Calculated properties

| Formula | Symmetry | System | Method | Remark | Mean phonon thermal conductivity κ_ph at 300 K calculated using r2SCAN with a Hubbard U correction [W/m-K] | Lattice thermal conductivity along the least conductive direction at 300 K (BTE, r2SCAN+U) [W/m-K] | Ratio of κ_ph along the most conductive direction to that along the least conductive (300 K, Boltzmann equation, r²SCAN+U) | expt. |
|---|---|---|---|---|---|---|---|---|
| VO | P63/mmc | temperature: 300 | Boltzmann equation in r2SCAN+U | without scattering by spins | 57.5 | 55.81 | 1.09 | - |
| MgMn(BO3)2 | R-3 | temperature: 300 | Boltzmann equation in r2SCAN+U | without scattering by spins | 23.0 | 15.25 | 1.76 | - |
| Ag4NiMnAl2O8 | P2/m | temperature: 300 | Boltzmann equation in r2SCAN+U | without scattering by spins | 25.9 | 21.28 | 1.39 | - |
| VO2(M1) | P2_1/c | temperature: 300 | Boltzmann equation in r2SCAN+U | without scattering by spins | 5.66 | 5.24 | 1.20 | thermal conductivity = 3.5 W/(m K) (polycrystal, 99% dense, 295 K, laser flash) |